Calculated properties

| compound | space group | system | theory | result | lab value |
|---|---|---|---|---|---|
| Dy2NiRuO6 | #14 | - | PBE+U | a-axis lattice constant 5.286 Å; length of lattice vector b 5.738 Å; lattice constant c 9.248 Å; lattice angle β of the conventional cell 124.8 ° | - |
| pyrite-type CdSe2 | #205 | - | PBEsol | a-axis lattice constant 6.612 Å; ρ_calc 6.211 g cm⁻³; mean nearest-neighbour distance 2.518 Å; d_min(Se–first shell) 2.380 Å; distance from Se to its farthest first-shell neighbor 2.380 Å | a = 6.615 Å |
| Ge2InSbTe5 | P3m1 | -3% uniaxial strain along [1-100] | rVV10 | a-axis lattice constant 4.230 Å; lattice constant c 17.80 Å; ρ_calc 6.021 g cm⁻³; mean nearest-neighbour distance 2.938 Å; d_min(Sb–first shell) 3.037 Å; distance from Sb to its farthest first-shell neighbor 3.211 Å | unstrained Ge2InSbTe5 (trigonal, P-3m1): density = 6.4356 g/cm³ (X-ray density from lattice parameters) |
| Zr2PtNiSn2 | #160 | - | PBE | a-axis lattice constant 4.447 Å; lattice constant c 21.78 Å; ρ_calc 8.995 g cm⁻³; mean nearest-neighbour distance 2.682 Å; d_min(Ni–first shell) 2.645 Å; distance from Ni to its farthest first-shell neighbor 2.709 Å | - |